Ba2 Bi1 Nb1 O6 (space group P4/mmm) | PBE | DOS near EF (about ±0.2 eV) 0.130 states/eV per atom
antimony triselenide (space group Pnma) | PBE+D3(BJ) | mass per unit volume 6.056 g/cm3 | ⟨dNN⟩ 2.692 angstrom | a 11.67 angstrom | unit cell dimension b 3.990 angstrom | unit cell dimension c 11.31 angstrom | mean radius of the first coordination shell around the selenium site 2.780 angstrom; vs measured: density 5.81 g/cm³ (300 K), a = 11.741, b = 3.962, c = 11.585 Å (orthorhombic, 40 K, Pnma setting, powder XRD, on the paper's own axes)
Ge1 S7 Sb1 Sc3 (space group P3m1) | r2SCAN | direction-averaged hole mass mh (harmonic mean) 0.628 m_e
Sn1 Te4 Ti1 (space group P3m1) | LDA | atomic volume 28 Å3/atom
Mg2Cd3ZnTe6 (space group C222) | r2SCAN | atomic volume 34 Å3/atom
Lu3 Mn6 Sb2 (space group Im-3m) | PBE | maximum atom-resolved spin moment 2.930 μ_B
Ba2 O6 Ta1 Ti1 (space group P4/mmm), -1% isotropic strain within the (001) plane | SevenNet-l3i5 (machine-learned potential) | atomic volume 14 Å3/atom
NiAs-type chromium arsenide | PBE | magnetic moment per atom 1.1 μB per atom; vs measured: CrAs (zincblende, F-43m): saturation moment per atom 1.5 μB (film, 300 K, epitaxial on GaAs(001), field in plane, SQUID magnetometry)